Calculated properties

## YPSe4 in P-1
r²SCAN+D3(BJ) results
cell length a: 6.673 angstrom
b-axis lattice constant: 6.860 angstrom
length of lattice vector c: 7.130 angstrom
theoretical density: 4.480 g/cm3
average nearest-neighbor distance ⟨dNN⟩: 2.305 angstrom
mean interlayer spacing ⟨d⟩: 7.107 angstrom

## InGa4P4As in R3m, (11-20) face, 7.9 Å film
hybrid DFT (HSE06) results
theoretical lowest direct band-gap energy E_dir: 2.361 eV

## ScAgZn2 in F-43m, point defect V_Zn[0] (next to 4 Sc and 4 Zn), 32-atom cell
r²SCAN+SOC results
mean density of states in a window of roughly ±0.4 eV centred on EF: 0.439 states/eV per atom

## Mg2HfO4 in Fd-3m, point defect V_Mg[0], 28-atom cell, from the pure elements
rMS-RPBEl results
energy of formation: 8.72 eV

## Ti2V4W3 in P-3m1
DFT (r2SCAN) results
mean density of states in a window of roughly ±0.2 eV centred on EF: 1.418 states/eV per atom

## Bi2O2Se in C2/c
BEEF-vdW results
theoretical band gap: 1.35 eV

## Ga4AlN2P3, film, in (11-20) orientation,, about 7 Å thick (on the ordered crystal's own axes)
hybrid DFT (HSE06) results
theoretical band gap: 2.00 eV

## HfZrAs2S2 in C2, point defect P_As, 1 in 10
BEEF-vdW results
mean density of states in a window of roughly ±0.4 eV centred on EF: 0.189 states/eV per atom

## Hg2SSe in I-42d, (110) face, 6.4 Å film
hybrid DFT (HSE06) results
electron affinity (EA): 4.38 eV

## Ca4Mg3 in I4/mmm
DFT (r2SCAN) results
atomic volume: 33.4 Å^3/atom

## Y2Sc3GaN6 in C2/m, (100) face, 20.6 Å film
hybrid DFT (HSE06) results
average nearest-neighbor distance ⟨dNN⟩: 2.188 angstrom
vertical distance between the film's topmost and bottommost nuclei: 18.32 angstrom
shortest interatomic distance: 2.054 angstrom

## MnRh6Al5 in Cmmm
DFT (PBEsol) results
formation energy from the elements: -0.95 eV per atom

## VPO5 in P4/nmm, sheet, 2 layers
TASK results
IP: 8.04 eV

## GdP5 in P21/m, (001) face, 5.2 Å film
hybrid DFT (HSE06) results
remark: doubtful: the cells may differ in a second way, such as a distortion that only some of them made, so their differences needn't come from the stated change
E_vac − EF: 4.85 eV

## Ag2Ga2STe3 in C2, P substituting for Te (site 1 of 2), 1 in 12
DFT (r2SCAN) results
theoretical largest Eg near the Fermi energy: 0.741 eV
theoretical highest occupied to lowest unoccupied eigenvalue gap: 0.079 eV

## NbWO4 in I41md, (110) face, 9.8 Å film
DFT (r2SCAN) results
theoretical band gap: 0.00 eV

## Ti3TaIn2 in P-3m1
hybrid DFT (HSE06) results
remark: doubtful: it includes the strain energy of another functional's geometry
formation energy from the elements: -0.15 eV per atom

## Ba2PdAu6Si in R-3m, (11-20) surface, 9.9 Å film
hybrid DFT (HSE06) results
mean density of states in a window of roughly ±0.2 eV centred on EF: 0.238 states/eV per atom

## Nb2C in Pnma, Si substituting for C, 1 in 8
DFT (r2SCAN) results
energy of substitution: 3.13 eV

## rock-salt GaTe, (001) face, 8.7 Å film
DFT (LDA) results
theoretical band gap: 0.00 eV
experimental value: bulk GaTe (monoclinic layered, C2/m): band gap 1.66 eV (photoluminescence)

## Mn2Fe3Ni3 in P4mm, point defect V_Mn[0] (next to 4 Fe and 8 Ni), 32-atom cell
DFT (PBEsol) results
remark: doubtful
mean density of states in a window of roughly ±0.4 eV centred on EF: 1.116 states/eV per atom
spin polarisation of the electronic states near the Fermi level: -33.00 %

## Hf2Zr2N3 in C2/m, (001) surface, 10.8 Å film
rev-vdW-DF2 results
theoretical band gap: 0.00 eV

## Ti2NbAl3 in P-3m1
DFT (PBEsol) results
mean density of states in a window of roughly ±0.2 eV centred on EF: 0.649 states/eV per atom
VRH shear modulus G: 56.43 GPa
E_VRH: 146.9 GPa
elastic tensor component C11: 214.5 GPa
elastic tensor component C12: 121.0 GPa
elastic tensor component C13: 38.70 GPa

## Mg2La3Ag in P4/mmm
DFT (PBEsol) results
mean density of states in a window of roughly ±0.2 eV centred on EF: 1.026 states/eV per atom
VRH shear modulus G: 18.22 GPa
E_VRH: 47.74 GPa
elastic tensor component C11: 55.17 GPa
elastic tensor component C12: 40.73 GPa
elastic tensor component C13: 35.27 GPa